DFT results

Calculations on ThCr2Si2-type As$_{2}$LaNi$_{2}$ ((001)-plane biaxial strain: +1.5%) with PBEsol yield a cell volume per atom of 16.9 Å^3/atom.
With r²SCAN, we obtain for rhombohedral Al$_{4}$CoPt$_{2}$ (R$\bar{3}$m) ((0001)-plane biaxial strain: +2.4%) (remark: without LO-TO splitting) a maximum zone-center phonon frequency (no LO-TO splitting) of 351 1/cm.
Calculations on orthorhombic Cs$_{2}$FI$_{3}$V (Immm) (uniaxially strained by +1% along [010]) with HSE06 yield a magnetic moment per atom of 0.43 μB/atom.
With PET-OMat-S (machine-learned potential), we obtain for zinc-blende InSb ((111)-plane biaxial strain: +3%) a cell volume per atom of 38.1 Å^3/atom. In the lab, unstrained InSb (F-43m) shows a volume of 33.85 Å³/atom (diffraction).
With LDA, we obtain for Nb5VSn2 (P-4m2) (remark: doubtful: it includes the strain energy of another functional's geometry) a formation energy per atom of -0.16 eV per atom.
Calculations on rhombohedral COS (R3m) (external pressure of 4.5 GPa) with r²SCAN+rVV10 yield a calculated lowest direct bandgap of 4.510 eV.
Calculations on orthorhombic Br$_{3}$ClCs$_{2}$Hg (Immm) with r²SCAN yield a longest Cl bond length in the first coordination shell of 2.761 angstrom.
With PBEsol, we obtain for HfTa3Ga2N2 (P3m1) a DOS within ~0.2 eV of E$_{F}$ of 0.479 states/eV per atom.
With PBEsol, we obtain for CaGaAlS4 (Cmcm) a cell volume per atom of 22.4 Å^3/atom.
With WC, we obtain for HfZrSi2 (Amm2) a DOS within ~0.2 eV of E$_{F}$ of 0.263 states/eV per atom and a ⟨v$_{F}$⟩ of 4.935 10⁵ m/s.
Calculations on SnGe3C2 (Cm) with r²SCAN yield a cell volume per atom of 16.5 Å^3/atom.
Calculations on orthorhombic GaHfMgZn (Pmmm) (biaxially strained by +2.25% in the (010) plane, cell otherwise fixed) with MACE-MPA-0 (machine-learned potential) yield a strain energy per atom of 9.888 meV per atom and a ⟨σ$_{∥}$⟩ (tension positive) of 3.711 GPa.